DFT results

BaSr2Mg [Fm-3m] | HSE06 (remark: doubtful) | density of states N(E) averaged over approximately E_F ± 0.2 eV: 0.741 states/eV per atom | ⟨v_F⟩: 3.769 10⁵ m/s
MgZrP2 [R-3m] | r²SCAN | density of states N(E) averaged over approximately E_F ± 0.2 eV: 0.146 states/eV per atom
Ir3Ga2Al [P4/mmm], +1.5% (001) biaxial strain | SCAN (remark: doubtful: the average over energy may be far from the value at the Fermi level itself, and can even change the other way) | density of states N(E) averaged over approximately E_F ± 0.2 eV: 0.473 states/eV per atom
Ti3Ge [Pm-3n] | MS-B86bl | density of states N(E) averaged over approximately E_F ± 0.2 eV: 1.439 states/eV per atom
CdSc2O [R3m], using the MgSc2O cell parameters | PBEsol | density of states N(E) averaged over approximately E_F ± 0.2 eV: 0.670 states/eV per atom | ⟨v_F⟩: 2.700 10⁵ m/s | orientationally averaged unscreened plasma frequency: 3.115 eV | in-plane Drude plasma frequency: 3.643 eV | intraband plasma frequency ω_p (E ∥ c): 1.605 eV | product of resistivity and electron mean free path, averaged over directions: 17.64 10⁻¹⁶ Ω m²
PrAuSn [P63mc], using the PrAuGe cell parameters | PBEsol+U (remark: doubtful: the run may have ended in a false, metastable or unconverged electronic or spin state) | density of states N(E) averaged over approximately E_F ± 0.2 eV: 1.557 states/eV per atom | spin polarization P close to the Fermi level: 84.50 % | highest spin moment of any atom: 2.271 μB
MnCoZn4 [P4/mmm], -1% uniaxial strain parallel to [100] | vdW-DF2 | density of states N(E) averaged over approximately E_F ± 0.2 eV: 0.552 states/eV per atom | spin polarization P close to the Fermi level: -17.86 % | highest spin moment of any atom: 2.452 μB
Nb3Rh [P4/mmm] | HSE06 | density of states N(E) averaged over approximately E_F ± 0.2 eV: 0.578 states/eV per atom | ⟨v_F⟩: 5.377 10⁵ m/s
In2AuAlSb2P2 [P1], using the In2GaAlSb2P2 cell parameters | PBEsol | density of states N(E) averaged over approximately E_F ± 0.2 eV: 0.556 states/eV per atom
TiPdIn [P63/mmc] | HSE12 | density of states N(E) averaged over approximately E_F ± 0.2 eV: 0.450 states/eV per atom
MgYCo4 [F-43m] | HSE06 | density of states N(E) averaged over approximately E_F ± 0.2 eV: 0.387 states/eV per atom | spin polarization P close to the Fermi level: 13.85 % | highest spin moment of any atom: 1.913 μB [lab value: ordered moment 1 μB (for Co, spontaneous magnetization per Co atom)]
TaTiMo2 [Cmmm] | optB86b-vdW | density of states N(E) averaged over approximately E_F ± 0.2 eV: 1.117 states/eV per atom | ⟨v_F⟩: 4.031 10⁵ m/s